Computed values

When CSi3 [P3m1, trigonal] is calculated with TPSS, the N(E) within ~0.2 eV of E_F is 0.221 states/eV per atom and the Fermi velocity averaged over the Fermi surface is 5.136 10⁵ m/s.

When W3MoTe8 [Pm, monoclinic] (+3% biaxial strain in the (001) plane) is calculated with DFT (LDA), the N(E) within ~0.4 eV of E_F is 0.359 states/eV per atom.

When GaAlNAs [Pmm2, orthorhombic] (on the lattice of GaAlNP) is calculated with DFT-r2SCAN, the N(E) within ~0.2 eV of E_F is 0.099 states/eV per atom.

We ran GFN1-xTB (tight binding) on NbTi3O8 [C2/m, monoclinic] (+2.4% biaxial strain in the (100) plane, other dimensions held) and found that its total energy per atom referenced to zero strain is 10.76 meV per atom and its avg. in-plane stress (+ = tension) is 7.005 GPa.

When In2GaAsSb2 [P3m1, trigonal] (at 1.5 GPa) is calculated with RPBE, the lowest optical phonon frequency at Γ (imaginary shown as negative) is 33.61 cm^-1.

When TiMo [Cmmm, orthorhombic] is calculated with SevenNet-0 (machine-learned potential), the K_0 is 176 GPa.

When ScGe2SbTe5 [P3m1, trigonal] (+3% biaxial strain in the (0001) plane, other dimensions held) is calculated with DFT (LDA), the total energy per atom referenced to zero strain is 17.67 meV per atom and the avg. in-plane stress (+ = tension) is 3.141 GPa.

We ran DFT-PBE on BaTi2HfO6 [R32, rhombohedral] (at 6 GPa) and found that its N(E) within ~0.2 eV of E_F is 0.406 states/eV per atom, its spin polarization near E_F is 37.44 % and its highest spin moment of any atom is 0.489 μB.

We ran DFT-PBE on NiAs-type manganese antimonide (+2% biaxial strain in the (0001) plane) and found that its out-of-plane strain normal to (0001) is -1.098 %.

We ran MACE-MPA-0 (machine-learned potential) on VTaC2 [P-6, hexagonal] (+2.4% biaxial strain in the (11-20) plane, other dimensions held) and found that its total energy per atom referenced to zero strain is 20.59 meV per atom and its avg. in-plane stress (+ = tension) is 11.84 GPa.

When Ta4AlC3 [P63/mmc] is calculated with rev-vdW-DF2 (remark: doubtful: it includes the strain energy of another functional's geometry), the heat of formation is -0.6 eV atom⁻¹.

When antifluorite Rb2S [Fm-3m] (at 2 GPa) is calculated with DFT-PBEsol, the static k value is 6.

When Pb2HfTiO6 [R3m, rhombohedral] is calculated with DFT-PBE, the calculated band gap is 2.6 eV.

When ε-indium monoselenide [P-6m2, hexagonal] is calculated with PET-OMAD-S+D3(BJ) (machine-learned potential) (remark: without LO-TO splitting), the highest-frequency Γ mode without LO–TO splitting is 229 cm^-1. When it is measured, the highest zone-centre phonon is 226 cm⁻¹ (Raman scattering).

We ran DFT-PBEsol on Fe3C2Ge [P6_3/mmc, hexagonal] (on the lattice of Ti3C2Ge) and found that its N(E) within ~0.4 eV of E_F is 0.852 states/eV per atom, its spin polarization near E_F is -34.94 % and its highest spin moment of any atom is 1.774 μB.

We ran AM05 on ThCoSn4 [Cmcm, orthorhombic] (on the lattice of ThCoGa4) and found that its N(E) within ~0.4 eV of E_F is 0.504 states/eV per atom.

When KVSb4 [Pnma, orthorhombic] is calculated with DFT-PBE, the lattice constant a is 8.698 angstrom, the lattice constant b is 4.749 angstrom and the c-axis lattice parameter is 17.62 angstrom.

When MnZnSe2 [P-3m1, trigonal] is calculated with DFT-r2SCAN, the net spin moment is 1.2 μ_B/atom.

When LaBiAl2O6 [I-42m, tetragonal] (-1.5% uniaxial strain along [001]) is calculated with DFT-PBE, the calculated band gap is 2.6 eV.

When MnP-type platinum monogermanide [Pnma, orthorhombic] (+2% uniaxial strain along [010]) is calculated with DFT-PBEsol, the volume is 16 A^3/atom. In the lab, unstrained PtGe (Pnma) shows a volume of 16.14 Å³/atom (diffraction).

When rhombohedral barium titanium oxide [R3m, rhombohedral] is calculated with DFT-PBE, the calculated density is 5.720 g/cm3, the mean nearest-neighbor separation is 2.058 angstrom, the lattice constant a is 5.748 angstrom, the c-axis lattice parameter is 7.097 angstrom and the shortest Ti–X distance (X any atom) is 1.872 angstrom. Measurements on BaTiO3 (R3m) find a = 5.656, c = 6.951 Å (rhombohedral, hexagonal axes). Measurements on BaTiO3 (P4mm) find a density of 5.9 g/cm³ (single crystal, given as specific gravity).

We ran DFT-PBEsol on HfTa2Nb2C5 [Cm, monoclinic] (+1.6% biaxial strain in the (001) plane, other dimensions held) and found that its mean nearest-neighbor separation is 2.235 angstrom, its shortest Nb–neighbor distance in the first coordination shell is 2.228 angstrom and its longest Nb–neighbour distance in the first coordination sphere is 2.294 angstrom.

We ran PET-MAD-S 1.6 (machine-learned potential) on Hf2Zr3O10 [R-3m] (-3% uniaxial strain along [0001]) and found that its total energy per atom referenced to zero strain is 7.197 meV per atom and its uniaxial stress (tension positive) is -7.129 GPa.

We ran DFT-PBE on TiPt3Si3Ge [Pm, monoclinic] (+2% uniaxial strain along [010]) and found that its volume is 16 A^3/atom.

When InTe [Fm-3m] is calculated with LAK (remark: doubtful), the Fermi velocity averaged over the Fermi surface is 8.732 10⁵ m/s.

When La5Sn3 [P63/mcm] is calculated with DFT-PBE, the volume is 34 A^3/atom.

We ran DFT-PBE on Mn2FeCo [Pmm2, orthorhombic] (remark: doubtful) and found that its heat of formation is 0.0 eV atom⁻¹.

We ran RPBE on HfZrN2 [P4/mmm, tetragonal] and found that its heat of formation is -1.5 eV atom⁻¹.

We ran DFT (LDA) on Cd3ZnS4 [P3m1, trigonal] (-2.4% biaxial strain in the (0001) plane) and found that its effective mass of electrons is 0.12 m0.

We ran MACE-MPA-0 (machine-learned potential) on a two-dimensional (2D) nanosheet of ReSSe (remark: without LO-TO splitting) and found that its highest-frequency Γ mode without LO–TO splitting is 298 cm^-1.

We ran PET-MAD-S 1.6 (machine-learned potential) on Sn2GeSi [P-4m2, tetragonal] (remark: without LO-TO splitting) and found that its highest-frequency Γ mode without LO–TO splitting is 324 cm^-1.

We ran DFT (LDA) on CdNiCl4 [C2/m] (remark: without LO-TO splitting) and found that its highest-frequency Γ mode without LO–TO splitting is 265 cm^-1.